double perovskite Ca2ZnWO6 / PET-OMAD-S (machine-learned potential) / bulk modulus 149 GPa
stishovite (silica) / DFT (LDA) / calculated band gap 5.68 eV [experimental value: optical gap = 8.75 eV (single crystal, 290 K, optical absorption threshold)]
ordered TiW0.5Mo0.5S4 (Pmm2) / vdW-DF-cx (remark: doubtful: the average over energy may be far from the value at the Fermi level itself, and can even change the other way) / density of states within about 0.4 eV of the Fermi level 0.528 states/eV per atom
In2GaP2As (Imm2), (010) surface, 6.1 Å film / HSE06@PBE / calculated band gap 0.98 eV
gamma-TiCu (P4/nmm), (100) surface, 9.4 Å film / DFT-PBE / work function 3.61 eV
TiVO4 (P-421m) / SevenNet-0 (machine-learned potential) / volume 10.6 Å³ per atom
alpha-V2O5 (Pmmn), (010) surface, 17.5 Å film / DFT-PBEsol / electron affinity 5.63 eV [experimental value: V2O5 (Pmmn): electron affinity = 6.46 eV]
GaFe3O6 (R3) / PBE+U / largest spin moment on one atom 4.249 μB
ordered In0.5Ga0.5Se (R3m), freestanding sheet, 1-layer / PBE+D3(BJ) (remark: doubtful) / ionization potential 6.04 eV
ScBiAlGaO6 (R3) / DFT-PBEsol / hole mass (harmonic mean over directions) 1.610 m_e / shear modulus (Hill average) 77.96 GPa / Young's modulus (Hill average) 201.3 GPa / elastic constant C11 314.7 GPa / elastic constant C12 152.0 GPa / elastic constant C13 85.31 GPa
ordered Ta0.5Nb0.5N (Pmma) / DFT-PBE / density of states within about 0.4 eV of the Fermi level 0.183 states/eV per atom
ordered Al0.5Ga0.5Sb0.25As0.75 (Cmm2) / DFT-r2SCAN / hole mass (harmonic mean over directions) 0.169 m_e / shear modulus (Hill average) 41.95 GPa / Young's modulus (Hill average) 104.4 GPa / energy of mixing from Al4SbAs3 and Ga4SbAs3 in the P-43m structure 3.677 meV/atom / Poisson's ratio (Hill average) 0.244 / Vickers hardness (empirical estimate) 6.334 GPa
orthorhombic PtSi (Pnma), (001) surface, 6.0 Å film / PW91 / work function 4.66 eV [experimental value: PtSi (Pnma): work function = 5.4 eV (approximate mid-value of reported values)]
HfTiO4 (C2/m) / DFT-PBEsol / lattice constant a 12.60 Å / lattice constant b 3.845 Å / lattice constant c 6.741 Å / density 6.163 g/cm³ / mean distance to the nearest neighbour 1.900 Å / β of the conventional cell 106.6 ° [experimental value: HfTiO4 (Pbcn): density = 7.21 g/cm³]
MgZn2O3 (P63mc), neutral zinc vacancy (VZn) (site 1 of 2), 36-atom supercell / DFT-PBE / mean outward shift of the defect site's first shell of neighbours 0.284 Å / largest shift of a host atom 0.391 Å
ordered In0.5Ga0.5S (P-3m1), freestanding sheet, 1-layer / r2SCAN+D3(BJ) / calculated band gap 2.44 eV